First-principles data

HfTaAlC in P-3m1 was studied in GGA-PBE, where its density of states within about 0.4 eV of the Fermi level equals 0.327 states/eV per atom.
AgCuIn4 in I422 was studied in MACE-MPA-0 (machine-learned potential) (remark: without LO-TO splitting), where its top optical phonon equals 160 cm⁻¹.
A 2D sheet of 1T-chromium ditelluride in P-3m1 (1L) was studied in GGA-PBE, where its net moment equals 0.81 μB per atom.
A neutral Ru monovacancy (site 2 of 2) in MgZn2-type ZrRu2 (36-atom supercell, Ru-rich conditions) was studied in r²SCAN (remark: doubtful: it includes the strain energy of another functional's geometry), where its defect formation energy equals 2.59 eV.
Within GGA-PBE, the (010) surface of Fe2CoNi in Cm (5.0 Å film) is found to have a work function of 4.27 eV.
Within GGA-PBE, a sheet of GeSb2SeTe3 (remark: doubtful) is found to have an electron affinity of 4.68 eV.
Experiment gives Mg0.5Zn0.5O (alloy) a band gap of 4.5 eV (film, metastable solid solution). a (11-20)-oriented MgZnO2 surface in P3m1 (film 4.9 angstroms in thickness) was studied in GGA-PBE, where its calculated band gap equals 2.18 eV.
Within GGA-PBE, Ag substituting for Pd in PdNi3 in P4/mmm (25% Ag) is found to have a lattice constant a of 2.629 Å, a lattice constant c of 14.16 Å, a mean distance from the doped site to its 12 nearest neighbours of 2.672 Å and a change in volume per atom of 1.024 %.
In the lab, SnF4 (I4/mmm) shows a formation enthalpy of -1188 kJ/mol (298.15 K). stannic fluoride in I4/mmm was studied in DFT-LDA (remark: doubtful: it includes the strain energy of another functional's geometry), where its energy of formation equals -2.60 eV per atom.
Within GGA-PBEsol, a (100)-oriented Hf4AuZn surface in C2/m (film 5.7 angstroms in thickness) is found to have a surface energy of 2.79 J/m².
Within PBE+D3(BJ), a 2D sheet of hafnium(IV) telluride in P-3m1 (5-layer-thick film) is found to have a density of states within about 0.2 eV of the Fermi level of 0.288 states/eV per atom.
Within WC, the (100) surface of TaWN2 in Pmn21 (6.1 Å film) (remark: doubtful: it includes the strain energy of another functional's geometry) is found to have a surface energy of 1.27 J/m².
TaTi3Si4 in Pmmm was studied in rSCAN (remark: doubtful: it includes the strain energy of another functional's geometry), where its energy of formation equals -0.46 eV per atom.
When Ag (Fm-3m) is measured, the mean surface energy is 1.14 J/m² (crystal-vapor). The (111) surface of Ag in Fm-3m (9.4 Å film) was studied in PBE+D3 (remark: doubtful: it includes the strain energy of another functional's geometry), where its surface energy equals 1.35 J/m².
a (110)-oriented RuIrZnSn surface in P4mm (film 6.6 angstroms in thickness) was studied in GGA-PBEsol, where its calculated band gap equals 0.00 eV.
Within r²SCAN, a (11-20)-oriented InGaPSb surface in P3m1 (film 8.4 angstroms in thickness) is found to have an electron affinity of 3.86 eV.
Within GGA-PBEsol, the (11-20) surface of InBP2 in R3m (7.4 Å film) is found to have an electron affinity of 4.46 eV.
Experiment gives NbP (I41md) a bulk modulus of 207 GPa (synchrotron XRD in a diamond anvil cell). Within GGA-PBEsol, niobium monophosphide in I4_1md is found to have a bulk modulus of 202 GPa.
F at the O position in argutite (germanium(IV) oxide) (doped with 6.25% fluorine and biaxially strained by -1.6% in the (001) plane) was studied in GGA-PBEsol, where its lattice constant a equals 4.359 Å, its lattice constant c equals 2.988 Å, its mean distance from the doped site to its 3 nearest neighbours equals 2.049 Å and its change in volume per atom equals 2.503 %.
Within GGA-PBE, Si at the C position in rock-salt hafnium(IV) carbide (substitution level 1/27) is found to have a density of states within about 0.4 eV of the Fermi level of 0.151 states/eV per atom.
Within HSE06@PBE, NaLiTa2O6 in R3 is found to have a calculated band gap of 6.49 eV.
Si at the Pb position in La5Pb3Cl in P6_3/mcm (substitution level 1/12) was studied in PET-OMAD-S (machine-learned potential), where its substitution energy equals -0.08 eV.
Within SevenNet-0 (machine-learned potential), YSiGeTaO8 in I-4 is found to have an elastic Debye temperature of 454.8 K.
A neutral Si-on-Ge antisite in GeSi4C in Imm2 (30-atom cell) was studied in GGA-PBEsol, where its mean outward shift of the defect site's first shell of neighbours equals -0.078 Å and its largest shift of a host atom equals 0.086 Å.
When MoSeS (P3m1) is measured, the optical gap is 1.68 eV (film, 1 layer, photoluminescence). molybdenum sulfoselenide in Pm was studied in GLLB-SC, where its calculated band gap equals 1.22 eV.
Within B3PW91, Pb2TeS in P4/mmm (remark: doubtful: it includes the strain energy of another functional's geometry) is found to have an energy of mixing from PbS and PbTe in the Fm-3m structure of 90.97 meV/atom.
Within PBE+D3(BJ), a sheet of Mo2SeS3 in Cm (2 layers) is found to have a cleavage energy of 0.54 J/m².
Within GGA-PBEsol, a (11-20) film of AlBN2 (about 8 Å thick ({110} on the underlying cubic axes), with Sb for the outermost Al) is found to have an ionization potential of 5.16 eV.
Within GGA-PBEsol, a (010)-oriented TiPtCuAl3 surface in Amm2 (film 7.4 angstroms in thickness) is found to have a surface energy of 1.95 J/m².
Within r²SCAN, a (100)-oriented CoNiSi4 surface in C2/m (film 6.2 angstroms in thickness) is found to have a work function of 5.11 eV.
Within GGA-PBE, the (0001) surface of RuCo2 in P-3m1 (6.2 Å film) is found to have a surface energy of 2.34 J/m².
Within PBE+D3, a (11-20)-oriented AuCd surface in P-6m2 (film 9.1 angstroms in thickness) is found to have a calculated band gap of 0.00 eV.